DFT results

formula, symmetry, system, measured, method, remark, result
ZrNb3C4, "Pmmm, #47", -, -, HSE06, -, atomic volume 11 Å³/atom
Hf2MnFeRu4, "I4/mmm, #139", constrained to the Ta2MnFeRu4 lattice, -, PET-OMat-S (machine-learned potential), without LO-TO splitting, highest phonon wavenumber at q = 0 (without LO–TO splitting) 251 1/cm
K3SbTe4, "I-43m, #217", -, -, PET-OMat-S (machine-learned potential), -, frequency of the lowest Γ-point optical mode (negative values denote imaginary frequencies) 33.41 1/cm
KLaTl2I6, "R3, #146", -, -, PBEsol, without LO-TO splitting, highest phonon wavenumber at q = 0 (without LO–TO splitting) 130 1/cm
wurtzite SiGe, P63mc, +2.4% shear strain between [11-20] and [0001], -, GFN1-xTB (tight binding), -, frequency of the lowest Γ-point optical mode (negative values denote imaginary frequencies) 62.32 1/cm
LiRhS2, "P-3m1, #164", -, -, HSE06, -, atomic volume 16 Å³/atom
RuGe2, "C2/m, #12", -, -, HSE06, -, formation enthalpy -0.4 eV/atom
gray tin (tin), -, -, volume = 34.19 Å³/atom (diffraction), PET-OMAD-S (machine-learned potential), -, atomic volume 35 Å³/atom
AlInV2O8, C2/m, -, -, PET-OMAD-S+D3(BJ) (machine-learned potential), -, transverse sound velocity vt of the polycrystalline aggregate 3.429 km s⁻¹; θD from the mean sound velocity 498.0 K
cubic perovskite BaRuO3, Pm-3m, -, saturation moment per atom = 0.16 μB (3C cubic perovskite), r²SCAN, doubtful, total magnetic moment per atom 0.5 Bohr magnetons per atom
Be3ZnSe4, "P-43m, #215", P = 10 GPa, -, r²SCAN, -, "frequency of the lowest Γ-point optical mode (negative values denote imaginary frequencies) 102.1 1/cm; relative permittivity εr (electronic contribution, averaged over directions) 5.910; isotropically averaged refractive index n(λ → ∞) 2.431; refractive index difference ne − no 0.000"
Rb2PbZnF6, Fm-3m, at 5 GPa, -, r²SCAN, -, "frequency of the lowest Γ-point optical mode (negative values denote imaginary frequencies) -75.17 1/cm; relative permittivity εr (electronic contribution, averaged over directions) 2.598; isotropically averaged refractive index n(λ → ∞) 1.612; refractive index difference ne − no 0.000"